{"compound": "Co", "space_group": "Fd-3m", "method": "GGA-PBEsol", "volume [Å³/atom]": 11.0, "measured": "Co (Fm-3m): volume = 11.17 Å³/atom (diffraction)"}
{"compound": "Cd2Hg3S3Te3Zn", "space_group": "Cm", "method": "PET-OMat-S (machine-learned potential)", "volume [Å³/atom]": 30.4}
{"compound": "MoRu", "space_group": "Pm-3m", "method": "PET-OMat-S (machine-learned potential)", "volume [Å³/atom]": 15.1}
{"compound": "Al4CuIr", "space_group": "I422", "method": "PET-OMat-S (machine-learned potential)", "volume [Å³/atom]": 15.5}
{"compound": "Al3As3Ga2InP3", "space_group": "Cm", "method": "PET-MAD-S 1.6 (machine-learned potential)", "volume [Å³/atom]": 22.4}
{"compound": "NaLiTa2O6", "space_group": "R3", "method": "GGA-PBEsol", "volume [Å³/atom]": 11.3}
{"compound": "GeMg2O6Sn", "space_group": "R3", "method": "GGA-PBEsol", "volume [Å³/atom]": 10.4}
{"compound": "Al4CuPt", "space_group": "R-3m", "method": "GGA-PBEsol", "volume [Å³/atom]": 16.4}
{"compound": "Ba3Pb2Ge7", "space_group": "C2/m", "method": "GGA-PBE", "volume [Å³/atom]": 27.8}
{"compound": "AsCd2P3Sn2", "space_group": "C2", "method": "GGA-PBE", "volume [Å³/atom]": 26.9}
{"compound": "F4MgSr", "space_group": "P4/mmm", "method": "PET-MAD-S 1.6 (machine-learned potential)", "volume [Å³/atom]": 13.0, "measured": "F4MgSr (P21): volume = 13.31 Å³/atom (298 K, diffraction)"}
{"compound": "ordered PbS0.5Te0.5", "space_group": "R-3m", "method": "PET-OMat-S (machine-learned potential)", "volume [Å³/atom]": 31.0}